DFT results

| compound | space group | system | functional | remark | computed bandgap [eV] | lab value |
|---|---|---|---|---|---|---|
| CoAs2O6(11-20) | P-31m | 7.2 Å film | HISS | not the ground state | 4.57 | - |
| Zr2Nb2CN3(11-20) | R3m | 6.4 Å film | HSE06 | - | 0.00 | - |
| EuTiO3Cl(100) | C2/m | 9.3 Å film | r2SCAN | - | 0.24 | - |
| SrCaAg3(001) | Cmcm | 9.3 Å film | HSE06 | - | 0.00 | - |
| ZrTiAs2(11-20) | R3m | 7.3 Å film | MS-B86bl | - | 0.00 | - |
| La3Rh2PtSn3 | P-62m | - | PBEsol | - | 0.00 | - |
| SrB2C2 | - | (100)-oriented slab, about 8 Å thick ({110} on the underlying tetragonal axes), with Ga for the outermost B | PBEsol | - | 0.00 | - |
| RuFeP2 | Pmc2_1 | - | PBEsol+DMFT | - | 0.00 | - |
| InGa4P4Sb | Imm2 | - | HSE06 | - | 0.83 | - |
| NbCoAl(100) | Pnma | 12.1 Å film | r2SCAN | - | 0.00 | - |
| VMo6 | R-3m | (0001) surface, 18.8 Å film | HISS | - | 0.00 | - |
| Fe2PtPd(110) | P4/mmm | 3.8 Å film | HSE06 | - | 0.00 | - |
| CaYAgS3 | P21/m | (100) surface, 7.3 Å film | HISS | - | 1.99 | - |
| Ti2RhC(11-20) | R-3m | 8.9 Å film | HSE12 | - | 0.00 | - |
| RuAl12 | Im-3 | - | OFR2 | - | 0.00 | - |
| WMoS2Se2 | P2/m | freestanding sheet, 2 layers | optB86b-vdW | - | 1.12 | WMoS2Se2 (alloy, P63/mmc): optical gap 1.74 eV (nanostructure, UV-Vis absorbance) |